tetragonal MnFr₂I₂Cl₄ (space group I4/mmm), +1% (001) biaxial strain; HSEsol; volume 33.6 Å3/atom
hexagonal Au₂Y₂Te (space group P-6m2); HSEsol; volume 25.9 Å3/atom
orthorhombic In₃ZrHf₂ (space group Cmmm); GGA-PBEsol (remark: without LO-TO splitting); ω_max(Γ) 197 1/cm
RbScO2 (space group P63/mmc), at 1.5 GPa; r²SCAN; volume 14.4 Å3/atom; vs experimental value: RbScO2 (P63/mmc) at ambient pressure: volume 14.63 Å³/atom (diffraction)